{"compound": "Au2Ag8InSb", "space_group": "C2/m", "method": "GGA-PBEsol", "bulk modulus [GPa]": 114}
{"compound": "trigonal rubidium hafnium chloride (Rb₂HfCl₆)", "space_group": "P-3m1", "method": "r²SCAN", "remark": "doubtful", "hole conductivity effective mass (directional harmonic mean) [m0]": 1.770}
{"compound": "monoclinic Bi₂Te₂O₇", "space_group": "C2/m", "system": "+2% uniaxial strain along [100]", "method": "HSE", "calculated E_gap [eV]": 3.76}
{"compound": "tetragonal lanthanum rhodium platinum boride (LaRh₂PtB)", "space_group": "P4/mmm", "method": "LDA", "density of states within about 0.4 eV of the Fermi energy [states/eV per atom]": 0.234}
{"compound": "tetragonal intermetallic MgIrZn₂", "space_group": "I-4m2", "method": "r²SCAN", "cell volume per atom [Å^3/atom]": 14.4}
{"compound": "cubic Ar", "space_group": "Pm-3n", "system": "at 1.5 GPa", "method": "LDA", "wavenumber of the lowest-lying optical phonon at the Brillouin zone centre (negative if imaginary) [cm⁻¹]": 35.95}
{"compound": "monoclinic Sc₂SbAsSe₆", "space_group": "Pm", "method": "GGA-PBEsol", "hole conductivity effective mass (directional harmonic mean) [m0]": 0.429, "arithmetic mean of the Voigt and Reuss shear moduli [GPa]": 18.67, "E_VRH [GPa]": 47.61, "highest Gamma-point phonon wavenumber of the calculated cell [cm⁻¹]": 276.2, "alloy formation enthalpy from the P21/m parent compounds ScAsSe₃ and ScSbSe₃ [meV per atom]": 3.483, "polycrystalline Poisson's ratio ν (Hill average)": 0.275}
{"compound": "hexagonal intermetallic Ba₂CuZnSn₂", "space_group": "P-6m2", "method": "optB88-vdW", "ΔHf [eV/atom]": -0.49}
{"compound": "orthorhombic Ta₂TiFe₃Co₃Si₃", "space_group": "Imm2", "method": "GGA-PBEsol", "cell volume per atom [Å^3/atom]": 11.9}
{"compound": "cubic intermetallic NiIn₂", "space_group": "Fm-3m", "system": "+2% biaxial strain in the (001) plane, other dimensions held", "method": "GGA-PBEsol", "wavenumber of the lowest-lying optical phonon at the Brillouin zone centre (negative if imaginary) [cm⁻¹]": 126.6}
{"compound": "La2AgAuO6", "space_group": "Pm", "method": "vdW-DF3-opt2", "hole conductivity effective mass (directional harmonic mean) [m0]": 2.177}
{"compound": "monoclinic indium gallium aluminum selenide (In₂GaAlSe₄)", "space_group": "C2", "system": "+4.5% biaxial strain in the (001) plane, other dimensions held", "method": "GGA-PBEsol", "remark": "without LO-TO splitting", "highest Γ-point phonon frequency [cm⁻¹]": 340}
{"compound": "rhombohedral In₂Ga₃NAs₄", "space_group": "R3m", "method": "PET-OMat-S (machine-learned potential)", "wavenumber of the lowest-lying optical phonon at the Brillouin zone centre (negative if imaginary) [cm⁻¹]": 33.92}
{"compound": "tetragonal Al₂PSb", "space_group": "P-4m2", "system": "+1% biaxial strain in the (110) plane", "method": "PBEsol on HSE06 bands+SOC", "remark": "doubtful", "⟨μh⟩ in the strained plane (300 K) [cm² V⁻¹ s⁻¹]": 627.5}
{"compound": "cubic copper selenide (Cu₂Se)", "space_group": "Pn-3m", "method": "GGA-PBEsol", "cell volume per atom [Å^3/atom]": 22.7, "experiment": "Cu2Se (F-43m): volume 16.60 Å³/atom (diffraction)"}
{"compound": "hexagonal intermetallic CrRh₂", "space_group": "P6₃/mmc", "system": "+2% biaxial strain in the (11-20) plane", "method": "PBEsol+DMFT", "largest screened d-shell local moment in the paramagnetic phase [Bohr magnetons]": 0.384, "maximum equal-time d-shell moment [Bohr magnetons]": 2.130, "quasiparticle mass enhancement factor m*/mb": 1.301}
{"compound": "cubic intermetallic HfAuAl", "space_group": "F-43m", "method": "PET-OMAD-S (machine-learned potential)", "arithmetic mean of the Voigt and Reuss shear moduli [GPa]": 64.05, "E_VRH [GPa]": 166.1, "elastic stiffness c11 [GPa]": 207.1, "elastic stiffness c12 [GPa]": 100.9, "elastic stiffness c44 [GPa]": 72.59, "polycrystalline Poisson's ratio ν (Hill average)": 0.297}
{"compound": "stannite-type Cu₂ZnSiTe₄", "system": "+2.4% biaxial strain in the (100) plane", "method": "BEEF-vdW", "cell volume per atom [Å^3/atom]": 28.6}
{"compound": "EuGe2-type BaSi₂", "method": "r²SCAN", "cell volume per atom [Å^3/atom]": 25.5, "experiment": "volume 25.20 Å³/atom (diffraction)"}
{"compound": "tetragonal intermetallic TiCo₂Al₃", "space_group": "P4/mmm", "method": "GGA-PBEsol", "ΔHf [eV/atom]": -0.54}
{"compound": "monoclinic Sc₂Te₂O₆ClF", "space_group": "Pm", "method": "r2SCAN+D3(BJ)", "remark": "doubtful: it includes the strain energy of another functional's geometry", "ΔHf [eV/atom]": -2.34}
{"compound": "tetragonal GeS₂", "space_group": "I-42d", "method": "GLLB-SC", "calculated E_gap [eV]": 4.22, "experiment": "GeS2 (phase not stated): band gap 3.4 eV"}
{"compound": "orthorhombic Al₅As₃O₃", "space_group": "Pmm2", "method": "HSE", "speed of sound (shear waves, polycrystal) [km/s]": 3.353, "elastic-constant Debye temperature TD [K]": 416.9}
{"compound": "tetragonal intermetallic ZrAgGa₂", "space_group": "P4/mmm", "system": "at 6 GPa", "method": "GGA-PBEsol", "calculated E_gap [eV]": 0.00}
{"compound": "Mg2GeO4", "space_group": "Imma", "system": "on the lattice of Mg2SiO4", "method": "r²SCAN", "wavenumber of the lowest-lying optical phonon at the Brillouin zone centre (negative if imaginary) [cm⁻¹]": 164.2}
{"compound": "monoclinic La₄Te₂Se₂H₃F", "space_group": "Cm", "method": "GGA-PBEsol", "bulk modulus [GPa]": 75}
{"compound": "D022 TaAl3", "space_group": "I4/mmm", "method": "optB86b-vdW", "remark": "without LO-TO splitting", "highest Γ-point phonon frequency [cm⁻¹]": 353}
{"compound": "tetragonal scandium zirconium gallium carbide (Sc₂ZrGaC)", "space_group": "P4/mmm", "system": "on the lattice of Sc2TiGaC", "method": "HSE", "calculated E_gap [eV]": 0.00}
{"compound": "tetragonal Au₃SbSe₄", "space_group": "I-42m", "method": "r²SCAN", "density of states within about 0.4 eV of the Fermi energy [states/eV per atom]": 0.408, "highest Gamma-point phonon wavenumber of the calculated cell [cm⁻¹]": 182.3}
{"compound": "rhombohedral Ba₃Mg₃AsP₂H₃", "space_group": "R3", "method": "r²SCAN", "mass density [g/cm³]": 3.976, "average nearest-neighbour interatomic distance [angstrom]": 2.261, "lattice parameter along the a axis [angstrom]": 7.696, "length of lattice vector c [angstrom]": 15.26, "Mg-site bond distance averaged over the first neighbor shell [angstrom]": 1.924}
{"compound": "tetragonal hafnium titanium oxide (HfTiO₄)", "space_group": "I4₁md", "method": "PET-OMat-S (machine-learned potential)", "wavenumber of the lowest-lying optical phonon at the Brillouin zone centre (negative if imaginary) [cm⁻¹]": -44.29}
{"compound": "orthorhombic barium calcium molybdenum oxide (BaCaMo₄O₈)", "space_group": "Amm2", "system": "+3.6% uniaxial strain along [001]", "method": "HISS+SOC", "density of states within about 0.4 eV of the Fermi energy [states/eV per atom]": 0.195}